First-principles data

Within r2SCAN+rVV10, Na2(ClO4)2·H2O (C2/c) is found to have a calculated least direct gap of 6.65 eV. Within HSE06, Cu3NaTe2 (R-3m) is found to have a calculated least direct gap of 1.14 eV. Within PBE, Ag2Li2Na2S3 (Cmcm) is found to have a calculated least direct gap of 2.34 eV. SSeSr2 (R-3m) was studied in r2SCANh, where its calculated least direct gap equals 3.83 eV and its density equals 4.08 g/cm³. CsCuO2 (Cmcm) was studied in HSE06, where its calculated least direct gap equals 3.34 eV, its density equals 4.28 g/cm³ and its energy above competing phases equals -34 meV/atom. Within HSE06, Li2MgO4Si (P2/c) is found to have a calculated least direct gap of 8.05 eV. Within HSE06, HKMnO (I2_12_12_1) is found to have a calculated least direct gap of 3.53 eV. CaCdO2 (I41/amd) was studied in HSE06, where its calculated least direct gap equals 3.51 eV. In experiments on Cd0.5Ca0.5O (alloy, Fm-3m), the optical gap is 2.83 eV.